optB86b-vdW predicts that Heusler LiPd2Ge has an E_form of -0.6 eV atom⁻¹.
SCAN predicts that monoclinic Ba2B6O9(OH)4 in P21, no. 4 has an E_form of -2.5 eV atom⁻¹.
optB86b-vdW gives tetragonal OsO2 in P42/mnm, no. 136 an E_form of -1.1 eV atom⁻¹. In experiments on OsO2 (P42/mnm), the formation enthalpy is -70.4 kcal/mol (298 K).
optB88-vdW predicts that FeB-type MnB in Pnma, no. 62 has an E_form of -0.5 eV atom⁻¹. In the lab, it shows a formation enthalpy of -75.31 kJ/mol, or -0.3903 eV/atom (298 K).
BLYP gives orthorhombic BaHo2CuO5 in Pnma, no. 62 an E_form of -2.8 eV atom⁻¹.
DFT (r2SCAN) predicts that chalcopyrite CdSiP2 has an E_form of -0.3 eV atom⁻¹. Experimentally, it has a formation enthalpy of -108.8 kJ/mol.
hybrid DFT (HSE06) gives Zn2P2S6 in C2/m an E_form of -0.5 eV atom⁻¹.
rVV10 predicts that L10 PtHg has an E_form of 0.1 eV atom⁻¹.
BEEF-vdW predicts that orthorhombic LaGaO3 in Pnma, no. 62 has an E_form of -2.7 eV atom⁻¹.
AM05 predicts that triclinic TlInP2Se6 in P-1, no. 2 (remark: it relaxed far from the starting structure) has an E_form of -0.3 eV atom⁻¹.
HSEsol predicts that cubic Fe3Si in Fm-3m, no. 225 has an E_form of -0.1 eV atom⁻¹. Experiment gives it a formation enthalpy of -93.8 kJ/mol (298 K).
revPBE+D3 gives berthierite (FeSb2S4) in Pnma, no. 62 (remark: D3 may have made this false) an E_form of -0.4 eV atom⁻¹. As measured, FeSb2S4 (Pnma) has a formation enthalpy of -256.2 kJ/mol (298.15 K, critical compilation of equilibrium and calorimetric data).